DFT results

According to r2SCAN, tetragonal Mg2 P4 Si1 Sn1 in I-4, #82 has a magnetization M of 0.00 μB/atom.
According to r2SCAN, monoclinic hafnium tungstate in C2/m, #12 has an elongation of the Wulff shape of 1.26, a flatness of the equilibrium crystal shape of 2.39, an area fraction of the dominant facet family in the Wulff shape of 50 %, a weighted surface energy of the Wulff shape of 0.42 J/m2, an E_f of a 5 nm nanoparticle of -2.620 eV/atom and an equilibrium crystal shape (ECS) sphericity Ψ of 0.77.
At the r2SCAN level, a (112)-oriented tetragonal Be2 Ca1 Ir2 surface in I4/mmm, #139 shows a surface formation energy of 1.24 J/m2.
According to r2SCAN, a (001)-oriented tetragonal K1 Sc2 Te2 Th1 surface in P4/mmm, #123 (same facet, different termination) has a surface formation energy of 0.46 J/m2.
According to r²SCAN+rVV10, triclinic Ag3 Al5 S9 in P1, #1 has a ΔE_f of -0.95 eV/atom.
According to HSE06, monoclinic Ag3 Cr1 F6 in P21/c, #14 has a calculated lowest direct bandgap of 3.29 eV.
According to HSE06, Hg2CdSeS2 in Imm2 has a calculated energy band gap of 0.69 eV.
At the r2SCAN level, monoclinic Cs5 Ge3 in C2, #5 shows a mass per unit volume of 3.04 g/cm3, a formation energy ΔE_cp relative to the most competing phases of 23 meV per atom, a cohesive energy of the solid of 2.10 eV/atom and a total density of states (TDOS) at E_F of 0.26 per eV per atom.
According to r2SCAN, monoclinic N5 Zr4 in P21/m, #11 has a weighted surface energy of the Wulff shape of 1.20 J/m2, an area fraction of the dominant facet family in the Wulff shape of 41 %, a flatness of the equilibrium crystal shape of 1.45, an elongation of the Wulff shape of 1.02, an equilibrium crystal shape (ECS) sphericity Ψ of 0.82 and an E_f of a 5 nm nanoparticle of -1.671 eV/atom.
According to r²SCAN+rVV10, trigonal As1 B1 O3 in P-3, #147 has a mass per unit volume of 3.19 g/cm3 and a cohesive energy of the solid of 5.42 eV/atom.
At the HSE06 level, monoclinic Gd1 Li2 N1 O3 Si1 in Cm, #8 shows a calculated energy band gap of 5.28 eV.
At the HSE06+D3 level, a neutral Te vacancy in rhombohedral Lu1 Te3 Y1 in R3m, #160 shows a change in total supercell magnetisation on introducing a vacancy of 0.00 Bohr magnetons.
At the HSE06 level, ilmenite-type calcium stannate shows a calculated lowest direct bandgap of 5.13 eV, a calculated SOC-corrected band gap of 4.85 eV, a mass per unit volume of 5.14 g/cm3 and a formation energy ΔE_cp relative to the most competing phases of -10 meV per atom. As measured, it has a band gap of 4.4 eV (powder, optical absorption). As measured, CaSnO3 (perovskite type, Pnma) has a density of 5.572 g/cm³ (X-ray cell volume).
At the G0W0 from r²SCAN (with r²SCAN's spin-orbit coupling added) level, CdSeS in Pmn21 shows a calculated direct QP gap (G₀W₀+SOC) of 1.76 eV and a calculated G0W0+SOC direct–fundamental gap difference of 0.33 eV.
At the r2SCAN level, rhombohedral Lu6 O12 W1 in R-3, #148 shows an atomic volume of 12.9 Å³ per atom.
At the r2SCAN level, monoclinic In8 Mg3 S16 Zn1 in P2/m, #10 shows a high-frequency dielectric constant ε_∞ (r2SCAN) of 6.37.
At the r²SCAN+rVV10 level, hexagonal Ge4 S1 Se3 in P63mc, #186 shows a magnetization M of 0.00 μB/atom.
At the r2SCAN level, a (110)-oriented orthorhombic Al1 Mo1 Si1 surface in Fdd2, #43 shows a workfunction of 4.52 eV.
At the r2SCAN level, cubic Ru3 Ti1 in Pm-3m, #221 shows a ΔE_f of -0.20 eV/atom.
According to r2SCAN, Cd3ZnS4 in P-43m has a magnetization M of 0.00 μB/atom.
According to r2SCAN, tetragonal Co4 Mn4 Rh4 Sb3 Sn1 in P4/mmm, #123 has a magnetization M of 1.44 μB/atom.
According to r2SCAN, rhombohedral Cl2 La1 N3 Si2 in R32, #155 has an atomic volume of 18.4 Å³ per atom.
At the r²SCAN+rVV10 level, a (110)-oriented tetragonal In1 Li1 Mg2 Te4 surface in I-42m, #121 shows a surface formation energy of 0.45 J/m2.
According to r²SCAN+rVV10, a (221)-oriented cubic Al1 Os2 W1 surface in Fm-3m, #225 has a workfunction of 4.96 eV.
According to HSE06, a neutral O vacancy in monoclinic O6 Rb1 Ta1 Te1 in P2/c, #13 has a change in total supercell magnetisation on introducing a vacancy of 0.00 Bohr magnetons.
At the HSE06 level, Mg2SnO4 in Pnma shows a calculated energy band gap of 3.63 eV.
According to HSE06, YWN3 in Pnma has a ΔE_f of -1.06 eV/atom.
At the vdW-DF-cx level, monoclinic Ba1 P4 Si3 Zn1 in P21/m, #11 shows a ΔE_f of -0.43 eV/atom.
At the r2SCAN level, BaSr8CaBe4Ti2N12 in P4/nmm shows an atomic volume of 16.6 Å³ per atom.
According to r2SCAN, a (100)-oriented tetragonal Al1 Br3 La2 Y1 surface in P4/mmm, #123 (remark: on the LaYAlBr side of (100), nearest to Al and Y) has a H2 dissociation barrier starting from the gas-phase molecule at the r2SCAN level of 0.07 eV, a r2SCAN H2* dissociation barrier of 0.39 eV and a H2 dissociation TS energy (r2SCAN) of 0.07 eV.
According to r2SCAN, the (22-1) surface of Al2(CN2)3 in C2/m has a surface formation energy of 0.57 J/m2.
At the r²SCAN+rVV10 level, cubic Cl4 Na3 Tl1 in Pm-3m, #221 shows a bulk modulus of 26 GPa.